DFT-PBEsol run on Li2BaGeO4 [I-42m] finished: unit-cell edge length a = 5.377 Å, lattice parameter c = 7.083 Å, theoretical density = 4.667 g/cm3, average distance from each atom to its closest neighbor = 1.957 Å
DFT (r2SCAN) run on CrPt4Au3 intermetallic [I4/mmm] finished: magnetic moment per atom = 0.45 μ_B/atom
v2-sregTM run on Mg2LaZnAs3 [P63/mmc] finished: effective mass of electrons = 0.45 m_e
PET-OMAD-S (machine-learned potential) run on ZrSiSe (zirconium silicon selenide) [P4/nmm] finished: mean atomic volume = 18.0 A^3/atom; vs experimental value: volume = 18.30 Å³/atom (diffraction)